Simulation summary

tetragonal UCoGa₅ intermetallic [P4/mmm, No. 123], under uniaxial strain of +3% in the [001] direction, other dimensions fixed | DFT-r2SCAN | average nearest-neighbor distance 2.614 Å | minimum first-shell coordination distance d_min of Co 2.472 Å | longest Co–X distance (X = first-shell neighbor) 2.472 Å
NpMn2Si2 [P4/mmm] | rMS-RPBEl (remark: doubtful) | magnetic moment per atom 0.10 μB per atom
trigonal Zn₃Hg₃S₄Se₂ [P3m1, No. 156], uniaxial [112̄0] strain of +0.75% | DFT-r2SCAN | energy difference ΔE with respect to the unstrained lattice 0.204 meV/atom | uniaxial stress (tension positive) 0.409 GPa
TaIrAgAl [F-43m] | DFT-r2SCAN | V/N 15.9 Å³/atom
epsilon-Co₃N, +1.6% (101̄0) biaxial strain | DFT-HSE06 | DOS within ~0.2 eV of E_F 0.092 states/eV per atom | spin polarization P close to the Fermi level 38.27 % | largest local magnetic moment (spin contribution) 1.499 μ_B
MgCdHg2S4 [Pmm2] | DFT-PBEsol | V/N 24.5 Å³/atom
rhombohedral HfZn₂SiO₆ [R3, No. 146] | HISS | C13 152.5 GPa | C33 299.9 GPa | C44 120.6 GPa | Hill-averaged Poisson ratio 0.286 | aggregate compressional wave velocity V_P 7.381 km s⁻¹ | v_t (polycrystal) 4.038 km s⁻¹
tetragonal CoZn₆Pd intermetallic [P4/mmm, No. 123], external pressure of 15 GPa | DFT-r2SCAN | V/N 12.1 Å³/atom
ZrNbTi2V2Ru2 [P-4m2] | PBEsol+DMFT | long-time d-shell moment in the paramagnet (maximum over sites) 1.540 μ_B | largest instantaneous d-shell magnetic moment 2.350 μ_B | quasiparticle mass enhancement 2.321
tetragonal SnZn₃Se₂Te₂ [P4/mmm, No. 123] | DFT-r2SCAN | crystallographic density D_x 6.412 g/cm^3 | average nearest-neighbor distance 2.704 Å | unit-cell parameter a 4.141 Å | length of lattice vector c 10.99 Å | avg. NN distance at the Zn site (6 neighbors) 2.856 Å
tetragonal U₃Si | PBEsol+SOC (remark: doubtful: it includes the strain energy of another functional's geometry) | formation energy -0.25 eV/atom; vs experiment: formation enthalpy -100 kJ/mol (fluorine bomb calorimetry)
rhombohedral Sn₆GeSi₃ [R3m, No. 160] | PET-OMAD-S (machine-learned potential) | lowest optical-branch frequency at the BZ center (negative for an imaginary mode) 16.50 cm^-1
trigonal titanium ruthenium molybdenum nitride TiRu₂MoN₄ [P3̄m1, No. 164] | DFT-r2SCAN | unit-cell parameter a 2.889 Å | length of lattice vector c 11.03 Å | crystallographic density D_x 8.376 g/cm^3 | average nearest-neighbor distance 2.120 Å | minimum first-shell coordination distance d_min of Mo 2.151 Å | longest Mo–X distance (X = first-shell neighbor) 2.151 Å
cubic YAuZn₄ intermetallic [F4̄3m, No. 216] | WC | formation energy -0.27 eV/atom
cubic vanadium silicide VSi₄ [Im3̄m, No. 229] | MACE-MPA-0 (machine-learned potential) | V/N 15.8 Å³/atom
rhombohedral yttrium indium selenide YInSe₃ [R3m, No. 160] | SG4 | electron effective mass 0.16 m_0